Simulation summary

| formula | symmetry | system | measured | method | remark | result |
|---|---|---|---|---|---|---|
| tetragonal HfO2 | - | (100)-oriented surface, 7.2 Å film | - | revPBE | doubtful: it includes the strain energy of another functional's geometry | surface formation energy 0.87 J/m² |
| orthorhombic CrCS | No. 31 | (100)-oriented surface, 5.8 Å film | - | DFT-PBE | doubtful | electron work function 5.04 eV |
| trigonal CuLiClBr | No. 156 | (11-20)-oriented surface, 7.8 Å film | - | DFT-HSE06 | - | theoretical direct gap Eg,dir 4.117 eV |
| alpha-cristobalite-like CO2 | No. 92 | - | CO2 (Pa-3): volume 14.82 Å³/atom (150 K, diffraction) | MACE-MPA-0 (machine-learned potential) | - | cell volume per atom 8.0 Å3/atom |
| Ga2O3 | - | thin film exposing the (100) face, about 12 Å thick, with Al for the outermost Ga | - | RPBE | - | electron affinity (EA) 3.85 eV |
| cubic Ta3ZrC4 | No. 221 | point defect B_C (next to 4 Ta and 2 Zr), 1 in 16 | - | DFT-PBEsol | - | cell parameter a 4.497 Å; avg. dopant–NN distance (6 neighbors) 2.263 Å; atomic volume change ΔΩ/Ω0 0.512 % |
| antifluorite Li2S | Fm-3m | (110) surface, 4.0 Å film | - | DFT-PBE | - | surface formation energy 0.47 J/m² |
| TiTa2Si6 | C222 | - | - | PET-OMAD-S (machine-learned potential) | - | Hill shear modulus 118.6 GPa; Young's modulus (Voigt–Reuss–Hill average) 286.9 GPa; Poisson's ratio (Hill) 0.210; longitudinal wave velocity of the polycrystalline aggregate 6.546 km/s; transverse elastic wave velocity in the polycrystal 3.966 km/s; ΘD (elastic) 539.5 K |
| Cd2ZnSeTe2 | P3m1 | - | - | PET-OMAD-S (machine-learned potential) | - | E_form -0.42 eV atom⁻¹ |
| cubic ordered GaSb0.75As0.25 | No. 215 | - | - | DFT-PBE | - | theoretical density 5.255 g cm⁻³; nearest-neighbor distance averaged over all atoms 2.597 Å; cell parameter a 6.102 Å; avg. distance from As to its 4 NNs 2.550 Å; avg. distance from Sb to its 4 NNs 2.675 Å |
| rhombohedral TiSiC2 | No. 160 | (11-20)-oriented surface, 6.4 Å film | - | PET-MAD-S 1.6 (machine-learned potential) | - | surface formation energy 2.10 J/m² |
| rhombohedral ordered HgSe0.5Te0.5 | No. 160 | neutral point defect V_Se, 28-atom cell | - | HSE03 | - | theoretical largest energy gap near the Fermi level 0.229 eV; theoretical HOMO-LUMO gap 0.229 eV |
| triclinic ordered YIn0.5Ga0.5AlN3 | No. 1 | point defect Ti_Y (site 1 of 2), 16.7% Ti | - | DFT (LDA) | doubtful | net spin magnetisation per cell 0.439 μB; largest local spin magnetic moment μ_spin 0.302 μB |
| tetragonal ordered CdS0.4Se0.4Te0.2 | No. 119 | (100)-oriented surface, 8.6 Å film | - | DFT-PBEsol | - | nearest-neighbor distance averaged over all atoms 2.550 Å; slab thickness d between the centres of the outermost atoms 7.737 Å; shortest interatomic distance 2.468 Å |
| tetragonal PtPdS2 | No. 98 | - | - | r2SCAN+rVV10 | - | E_form -0.54 eV atom⁻¹ |
| trigonal AlIn2P2As | No. 164 | neutral point defect P_As, 24-atom cell, from the pure elements | - | DFT (LDA) | - | formation energy 0.06 eV |
| trigonal ordered Ge0.625Si0.375 | No. 156 | point defect Al_Ge (site 2 of 5), 1 in 20 | - | DFT-PBEsol | - | ΔE_sub 0.47 eV |
| orthorhombic ZnCl2 | No. 33 | (100)-oriented surface, 9.6 Å film | - | HSE06@PBE | - | electron affinity (EA) 3.43 eV |
| gamma-GaSe | - | freestanding sheet, 1 layer | GaSe (R3m): band gap 2.3 eV (film, doped, 3 layers, 77 K, Scanning tunnelling spectroscopy) | HSE06@PBE | - | theoretical direct gap Eg,dir 2.996 eV |
| trigonal ordered ZrS1.5Se0.5 | No. 164 | neutral point defect V_Se, 36-atom cell, from the pure elements | - | PET-OMat-S+D3(BJ) (machine-learned potential) | - | formation energy 2.73 eV |
| tetragonal SnSrP | No. 129 | (100)-oriented surface, 4.3 Å film | - | DFT-r2SCAN | - | electron work function 3.43 eV |
| triclinic BiSbS3 | No. 2 | neutral point defect V_Sb, 30-atom cell | - | PBE+D3(BJ) | - | mean radial shift ⟨Δr⟩ of the defect's first neighbours (negative if inward) 0.101 Å; greatest distance moved by any host atom 0.287 Å |
| NaCl-type SnSe | - | (110)-oriented surface, 10.5 Å film | SnSe (Pnma): work function 3.9 eV | DFT-PBEsol | doubtful | electron work function 4.14 eV |
| FeB-type HfSi | Pnma | - | formation enthalpy -142 kJ/mol (298 K) | r2SCAN+rVV10 | doubtful: it includes the strain energy of another functional's geometry | E_form -0.88 eV atom⁻¹ |
| orthorhombic ordered Mg0.25Zn0.75O | No. 38 | (010)-oriented surface, 11.9 Å film | - | DFT-PBE | - | surface formation energy 2.55 J/m² |
| M'-YTaO4 | P2/c | neutral Ta vacancy, 24-atom cell, from the pure elements | - | DFT-PBE | - | formation energy 17.04 eV |
| Hf3WC4 | P4/mmm | - | - | DFT-PBEsol | - | cell parameter a 3.207 Å; cell parameter along the c axis 9.041 Å; theoretical density 13.71 g cm⁻³; nearest-neighbor distance averaged over all atoms 2.223 Å; avg. distance from W to its 6 NNs 2.240 Å |
| fcc Ni | - | point defect Cu_Ni, 1 in 27 | - | DFT-r2SCAN | - | density of states N(E) averaged over approximately EF ± 0.4 eV 1.145 states/eV per atom; spin polarization ratio near the Fermi energy -73.82 %; largest local spin magnetic moment μ_spin 0.758 μB |
| NbWMo2S8 | Pmm2 | neutral Nb-on-Mo antisite (site 1 of 2), 24-atom cell, from the pure elements | - | rev-vdW-DF2 | - | formation energy -0.56 eV |
| Ta3Ge4Si2 | C222 | (001) surface, 13.4 Å film | - | DFT-PBE | doubtful: it includes the strain energy of another functional's geometry | surface formation energy 1.68 J/m² |
| theta-Al2O3 | No. 12 | (100)-oriented surface, 5.7 Å film | Al2O3 (phase not stated): mean surface energy 0.905 J/m² (face) | MACE-MPA-0 (machine-learned potential) | - | surface formation energy 0.58 J/m² |
| WSSe | P-3m1 | sheet, 2 layers | WSSe (alloy, P63/mmc): optical gap 1.77 eV (1 layer, micro-photoluminescence peak) | DFT (LDA) | - | theoretical direct gap Eg,dir 1.794 eV |